Calculated properties

Within r2SCAN, an orthorhombic Tb2Ni2Zn(0 1 1) slab in Immm, No. 71 (spin polarization neglected) is found to have a surface energy of 1.29 J/m².
orthorhombic Hf3CuO in Cmcm, No. 63 was studied in r2SCAN, where its formation energy equals -1.21 eV per atom.
Within r2SCAN, tetragonal Hf2Zn in I4/mmm, No. 139 is found to have a density of 12.02 g/cm³, an energy above competing phases of -14 meV/atom, a cohesive energy of 4.98 eV/atom and a states at Fermi level of 0.67 per eV per atom.
Within r2SCAN, orthorhombic Sc3Ni3Zn in Cmcm, No. 63 is found to have a product of λ and the phonons' mean square energy in r2SCAN, with any correction for spin-orbit coupling of 124 meV² and a logarithmic mean energy of the phonons that couple of 16.7 meV.
monoclinic Pr2Ti2O7 in P21, No. 4 was studied in HSE06 (remark: 4f levels left out), where its computed least direct gap equals 4.52 eV and its computed band gap with spin-orbit coupling equals 4.51 eV.
Within the Boltzmann equation for a metal (on r2SCAN's electron-phonon coupling, with PBEsol's spin-orbit correction), cubic HfSb in P213, No. 198 is found to have a mean free path of electrons at 300 K in r2SCAN, with any correction for spin-orbit coupling of 8.7 nm, a phonon-limited resistivity at 300 K in r2SCAN, with any correction for spin-orbit coupling of 23.18 μΩ cm, a resistivity at 300 K of a square wire 8 nm wide in r2SCAN, with any correction for spin-orbit coupling of 43.2 μΩ cm, a Drude lifetime of the electrons at 300 K of 13.7 fs, a ratio of the highest to the lowest resistivity by direction in r2SCAN, with any correction for spin-orbit coupling of 1.00 and a phonon-limited resistivity at 300 K along the best direction in r2SCAN, with any correction for spin-orbit coupling of 23.18 μΩ cm.
Na2Mo2O7 in Cmce was studied in HSE06, where its magnetic moment equals 0.00 μB per atom.
Experiment gives YAlO3 (Pnma) a density of 5.35 g/cm³ (orthorhombic, single crystal, undoped). Within r2SCAN+rVV10, orthorhombic YAlO3 in Pnma, No. 62 is found to have a density of 5.39 g/cm³, an energy above competing phases of -18 meV/atom and a cohesive energy of 7.04 eV/atom.
Ca5ScO6 in C2/m was studied in r2SCAN, where its density equals 3.59 g/cm³, its energy above competing phases equals 47 meV/atom, its cohesive energy equals 5.80 eV/atom and its states at Fermi level equals 0.18 per eV per atom.
Within r2SCAN, an orthorhombic SrNi2P4(1 0 0) slab in Fddd, No. 70 (spin polarization neglected) is found to have a surface energy of 0.86 J/m².
brownmillerite-type Ca2Al2O5 (temperature: 300) was studied in HSE06, where its lattice thermal conductivity in its best direction at 300 K by the Boltzmann equation in HSE06 equals 5.62 W/(m K), its mean lattice thermal conductivity with one isotope of each element at 300 K by the Boltzmann equation in HSE06 equals 4.93 W/(m K), its share of the heat-carrying phonons' scattering that is by four-phonon collisions at 300 K by the Boltzmann equation in HSE06 equals 14.6 %, its free path beyond which half of the heat is carried at 300 K by the Boltzmann equation in HSE06 equals 27.4 nm, its lattice thermal conductivity along a at 300 K by the Boltzmann equation in HSE06 equals 4.26 W/(m K) and its lattice thermal conductivity along b at 300 K by the Boltzmann equation in HSE06 equals 4.89 W/(m K).
Within r2SCAN+rVV10 with the gap of HSE06, with independent particles, orthorhombic MgV2O5 in Cmcm, No. 63 is found to have a film's extinction coefficient k at 193 nm of 0.06 and a film's refractive index n at 193 nm of 2.39.
an orthorhombic Ca3PdSi3(0 4 1) slab in Cmcm, No. 63 was studied in r2SCAN, where its surface energy equals 0.97 J/m².
Within r2SCAN, monoclinic Li2MnV(PO4)2 in P21/m, No. 11 is found to have a free path beyond which half of the heat is carried at 300 K by the Boltzmann equation in r2SCAN of 13.4 nm and a share of the heat-carrying phonons' scattering that is by four-phonon collisions at 300 K by the Boltzmann equation in r2SCAN of 14.1 %.
Within r2SCAN, cubic La2Pd6Sb in Fm-3m, No. 225 is found to have a magnetic moment of 0.00 μB per atom.
tetragonal Cu2PSe4 in I-42m, No. 121 was studied in r2SCAN, where its magnetic moment equals 0.00 μB per atom.
As measured, BaAu2S2 (I41/amd) has an optical gap of 2.49 eV (at an unstated temperature). BaAu2S2 in I41/amd was studied in TASK, where its computed band gap equals 2.68 eV.
Within r2SCAN, rhombohedral Pt3Te2 in R32, No. 155 is found to have a formation energy of -0.26 eV per atom.
cubic Sc4C3 in I-43d, No. 220 (temperature: 300, grain: 50, mass of: C, mass: 3.0) was studied in Boltzmann equation in r2SCAN, with C's mass set to 3, where its mean lattice thermal conductivity in grains of 50 nm at 300 K by the Boltzmann equation in r2SCAN, with one element's mass changed equals 12.21 W/(m K).
chalcopyrite AgAlSe2 in I-42d, No. 122 was studied in HSE06, where its least vertical distance from the electrons' band to the next, near its edge, in HSE06, up to 5 eV equals 0.95 eV.
tetragonal MgPdZn2 in I4/mmm, No. 139 was studied in G₀W₀@r2SCAN, where its lifetime of electrons at 2 eV by G0W0 equals 16.1 fs, its inelastic mean free path of electrons at 2 eV by G0W0 equals 18.2 nm, its inelastic mean free path of electrons at 5 eV by G0W0 equals 3.8 nm, its lifetime of holes at 2 eV by G0W0 equals 12.2 fs and its inelastic mean free path of holes at 2 eV by G0W0 equals 6.9 nm.
tetragonal NiSb2O6 in P42/mnm, No. 136 was studied in r2SCAN+U, where its shear modulus equals 103 GPa and its Young's modulus equals 263 GPa.
Within r2SCAN, monoclinic SrCa3Hf4O12 in Pm, No. 6 is found to have a volume of 12.9 Å³ per atom.
Within Boltzmann equation in the hybrid HSE06, monoclinic BaSnS2 in P21/c, No. 14 is found to have a share of the lattice thermal conductivity that is tunnelling between modes at 300 K by the Boltzmann equation in HSE06 of 8.51 %, a ratio of the best direction's lattice thermal conductivity to the worst's at 300 K by the Boltzmann equation in HSE06 of 2.50, a lattice thermal conductivity in its worst direction at 300 K by the Boltzmann equation in HSE06 of 0.72 W/(m K), a mean width of the phonons, as a share of their frequency, at 300 K by the Boltzmann equation in HSE06 of 2.70 %, a mean lattice thermal conductivity at 300 K by the Boltzmann equation in HSE06 of 1.24 W/(m K) and a mean lattice thermal conductivity in HSE06 at 300 K in grains of 20 nm of 0.720 W/(m K).
monoclinic Pd5Te in C2/m, No. 12 was studied in r2SCAN+rVV10, where its volume equals 16.0 Å³ per atom.
Within HSE06, tetragonal Al2TeSe4 in I4/m, No. 87 is found to have a magnetic moment of 0.00 μB per atom.
monoclinic CoRuSe4 in P21/c, No. 14 was studied in r2SCAN, where its bulk modulus equals 111 GPa.
an orthorhombic Tb3GaO6(1 1 0) slab in Cmc21, No. 36 was studied in r2SCAN, where its surface energy equals 1.14 J/m².
Within r2SCAN+U, with PBEsol+U's ε∞, orthorhombic Dy2VO5 in Pnma, No. 62 is found to have a highest vibration at Γ, with the longitudinal shift of 930 cm⁻¹ and a static birefringence of 0.088.
a monoclinic LaSc3Te6(3 0 -1) slab in P21/m, No. 11 was studied in r2SCAN+rVV10, where its ionization energy equals 5.42 eV.
Within r2SCAN, Ba2Ag2Sn in C2/c is found to have a magnetic moment of 0.00 μB per atom.
tetragonal Al2MoO6 in P42/mnm, No. 136 was studied in perturbation theory (r2SCAN+U), where its electronic permittivity, as AMSET was given it equals 5.1.